First-principles data

orthorhombic SbSe3Y [Cmc21] was studied in r2SCAN, where its mean atomic volume equals 29.5 Å^3/atom.

Within r2SCAN, cubic FeMnTi2 [Fm-3m] is found to have a D_calc of 6.09 g/cm^3, a crystal binding energy relative to isolated atoms of 4.47 eV/atom and a N(EF) of 1.009 per eV per atom.

Within Boltzmann equation in r2SCAN, tetragonal CuLi2Se4Ta [P-42m] (temperature: 300) is found to have a mean κ_lat at T = 300 K obtained by solving the phonon Boltzmann equation with r2SCAN force constants of 4.00 W/(m K), a lowest directional κL at 300 K (r2SCAN) of 2.38 W/(m K), a κph anisotropy (most conductive over least conductive direction) at T = 300 K in r2SCAN of 3, a mean fractional phonon linewidth ⟨Γ/ω⟩ at T = 300 K from r²SCAN of 2.7 % and a fractional contribution of intermode tunnelling to κph at T = 300 K from the phonon Boltzmann equation in r2SCAN of 1.64 %.

cubic Pt3Sb4Zr3 [I-43d] was studied in r2SCAN, where its formation energy equals -0.91 eV/atom.

Within r2SCAN+rVV10, monoclinic I2O6Zn [P21/c] is found to have a formation energy of -0.65 eV/atom.

orthorhombic Au3Ga5Sc2 [Cmc21] was studied in r2SCAN, where its net magnetization equals 0.00 μB per atom.

tetragonal Mn2Pd9Sc [P4/mmm] was studied in r2SCAN, where its bulk elastic modulus equals 161 GPa.

Within r2SCAN, tetragonal Fe2Rh [I4/mmm] is found to have a mean atomic volume of 12.8 Å^3/atom.

Zn2SeS [P-4m2] (temperature: 300) was studied in Boltzmann equation in PET-MAD, on a structure that the potential relaxed and DFT didn't, where its average lattice thermal conductivity at 300 K from the Boltzmann transport equation with a machine-learned potential equals 20.04 W/(m K), its κL along the highest-κL direction (BTE, MLIP, 300 K) equals 20.62 W/(m K), its lattice thermal conductivity along the least conductive direction at 300 K (BTE, machine-learned potential) equals 18.88 W/(m K), its κL,max/κL,min at 300 K (MLIP, BTE) equals 1.09, its average lattice thermal conductivity without isotope scattering at 300 K from the Boltzmann transport equation with a machine-learned interatomic potential equals 21.01 W/(m K) and its average phonon linewidth as a percentage of frequency at 300 K from a BTE calculation with a machine learning potential (MLP) equals 1.30 %.

Within r2SCAN, the (100) surface of MgHg5S6 [C2] is found to have a γ_surf of 0.28 J/m².

rhombohedral Bi4IrO14Ru3 [R-3m] was studied in r2SCAN, where its maximum magnetic moment on an individual atom equals 0.97 μ_B, its magnetisation μ0M equals 0.00 T, its magnitude of the spin polarization at the Fermi level equals 0.00 % and its min(E_non-FM) − EFM equals -75 meV per magnetic atom.

Within r2SCAN, orthorhombic Bi4Nb2O11PbTe [Pmc21] is found to have a D_calc of 8.47 g/cm^3, an energy above the convex hull of competing phases of 12 meV atom⁻¹ and a crystal binding energy relative to isolated atoms of 4.91 eV/atom.

SrFe2O4 [P21] was studied in HSE06, where its calculated min. direct gap equals 4.62 eV and its calculated band gap in the presence of spin-orbit coupling equals 4.59 eV.

trigonal Mg3Nb6O11 [P-3m1] was studied in r2SCAN+rVV10, where its mean atomic volume equals 11.8 Å^3/atom. Measurements on it find a volume of 11.80 Å³/atom (diffraction).

M'-O4TaY was studied in HSE06, where its calculated Eg equals 5.70 eV. In the lab, it shows an optical gap of 5.1 eV (at an unstated temperature, from absorption and luminescence, on a powder).

Within HSE06 with spin-orbit coupling, hexagonal ordered Sn0.5Ge0.5Te [P63mc] is found to have a calculated Eg of 0.16 eV.

Within Boltzmann equation in r2SCAN+U, monoclinic CuO [C2/c] is found to have a fraction of the lattice thermal conductivity from wave-like tunneling at 300 K in r2SCAN with a Hubbard U correction of 0.00 % and a r2SCAN+U average phonon linewidth-to-frequency ratio at 300 K of 0.9 %.

tetragonal Se2Si [I-42d] (gap: HSE06, wavelength: 193, period: 100, width: 30, height: 150) was studied in an index that was given by hand (remark: with an index that was given by hand), where its transmittance of the wire-grid polariser at a wavelength of 193 nm equals 28 %, its film RI at 193 nm equals 2.22 and its thin-film extinction coefficient (k) at λ = 193 nm equals 1.17.

Within HSE06, Li4Mo3CrSi4B4P16 [R3m] is found to have a mean atomic volume of 15.2 Å^3/atom.

Within r2SCAN+rVV10, wurtzite MgSe [P63mc] (temperature: 300) is found to have a r2SCAN BTE lattice thermal conductivity along c at 300 K of 26.20 W/(m K).

ZnAlF5 [C2/c] was studied in DD-r2SCANH with spin-orbit coupling, where its calculated Eg equals 11.91 eV.

monoclinic GaLuO3 [P21/c] was studied in r2SCANh, where its formation energy equals -2.98 eV/atom.

rhombohedral Br6Cd2CsRb [R32] was studied in HSE06, where its calculated Eg equals 2.25 eV.

Within r2SCAN+U, tetragonal GeO8Ti3 [P-4m2] is found to have a net magnetization of 0.00 μB per atom.